Computed values

At the PET-OMat-S (machine-learned potential) level, Si3C (C2/m, #12) (-0.75% (001) biaxial strain) shows a volume of 14.9 Å³ per atom. According to AM05, NaO (P63/mmc) has a volume of 12.7 Å³ per atom. Experiment gives NaO (P-62m) a volume of 12.48 Å³/atom (diffraction). According to PET-OMat-S (machine-learned potential), Cu2S3 (Fdd2) has a volume of 18.3 Å³ per atom. According to LDA, ramsdellite titania (Pnma, #62) (at a pressure of 5 GPa) has a volume of 10.1 Å³ per atom. In experiments on TiO2 (Pnma) at ambient pressure, the volume is 11.43 Å³/atom (diffraction). At the r2SCAN level, zinc gallium selenide (ZnGa2Se4) (P-42m, #111) shows a volume of 24.0 Å³ per atom. At the HSE06 level, Mg4Cd2S5Se (R3m, #160) shows a volume of 24.2 Å³ per atom. According to LDA, KNaC2N2 (C2/c) (remark: doubtful: it relaxed to a cell whose proportions differ from the given one's by over 8%) has a volume of 17.0 Å³ per atom. At the PBEsol level, Zr3ScAu4 (I4mm) shows a volume of 19.3 Å³ per atom.